With MACE-MPA-0 (machine-learned potential), we obtain for Sr4PbTe4Se (Cm) a bulk modulus of 36 GPa.
With PET-OMat-S (machine-learned potential), we obtain for Ge3SeTe2 (P3m1) a bulk modulus of 30 GPa.
Calculations on SrPtSi3 (I4mm) with HSE yield a bulk modulus of 108 GPa.
With MACE-MPA-0 (machine-learned potential), we obtain for Ba2SrMg (F-43m) a bulk modulus of 11 GPa.
With MACE-MPA-0 (machine-learned potential), we obtain for AgAlSnTe4 (I-4) a bulk modulus of 25 GPa.
Calculations on CrW3Sb8 (P422) with MACE-MPA-0 (machine-learned potential) (remark: not the ground state) yield a bulk modulus of 121 GPa.
With GGA-PBEsol, we obtain for In10PN (P2/m) a bulk modulus of 47 GPa.
With PET-MAD-S 1.6 (machine-learned potential), we obtain for Ag4Al (C2/m) a bulk modulus of 81 GPa.
Calculations on Ba2AgCuBi2 (P-6m2) with MACE-MPA-0 (machine-learned potential) yield a bulk modulus of 32 GPa.
With PET-OMAD-S (machine-learned potential), we obtain for AlPO4 (Cmcm) a bulk modulus of 120 GPa. In the lab, it shows a bulk modulus of 118 GPa.
Calculations on Ta2NbW3 (Cmmm) with GGA-PBEsol yield a bulk modulus of 258 GPa.
With HSE, we obtain for Hf3Au2 (I4/mmm) a bulk modulus of 132 GPa.